DFT results

Crystal & Symmetry & Method & Remark & K_0 [GPa] & measured \\
\hline
Ca2 Cu1 Ni1 & #160 & MACE-MPA-0 (machine-learned potential) & - & 24 & - \\
Au1 Pd5 Sr8 & #82 & PBEsol & - & 36 & - \\
Nb7Fe6 mu phase & - & PBEsol & - & 210 & - \\
GaAl2P3 & Cc & r2SCAN & - & 90 & - \\
C4 Hf1 Nb2 V1 & #139 & PBEsol & - & 298 & - \\
P3 Pu4 Sb1 & #221 & PET-OMat-S (machine-learned potential) & - & 68 & - \\
Ta5Nb2C7 & R-3m & MACE-MPA-0 (machine-learned potential) & - & 369 & - \\
GaF3 & R-3m & PBEsol & doubtful: two programs disagree under PBEsol & 120 & GaF3 (R-3c): bulk modulus = 28 GPa (powder, angle-dispersive X-ray diffraction up to 10 GPa) \\